Calculated properties

Formula & Space group & Case & Functional & Theoretical VBM–CBM gap [eV] & measured \\
\hline
Pd$_3$Fe(110) slab & Pmmm & 4.5-Å-thick slab & GGA-PBE & 0.00 & bulk Pd3Fe (Pm-3m): band gap = 0 eV (a metal, no gap) \\
YInSSe2 & R3m & sheet, 2 layers & DFT-LDA & 0.76 & - \\
InSbSTe$_2$ & R3m & two-dimensional structure, 2L & LDA (VWN) & 0.36 & - \\
γ-GaSe & - & two-dimensional structure, 2L & r²SCAN+D3(BJ) & 2.05 & GaSe (R3m): band gap = 3.0 eV (film, doped, 2 layers, 77 K, Scanning tunnelling spectroscopy) \\
ordered GeS$_{0.5}$Te$_{0.5}$ & Cm & - & HSE06@PBE & 0.76 & - \\
NbTaHfC$_3$(110) slab & I4mm & 6.8-Å-thick slab & rSCAN & 0.00 & - \\
RbBH$_4$ & - & (001) slab, thickness: approx. 10 Å, indexing: ordered cell, substitution: Cl for outermost H & HSE & 2.41 & - \\
GeSi$_2$(100) slab & C2/m & 5.9-Å-thick slab passivated with hydrogen & HSE06@PBE & 2.17 & - \\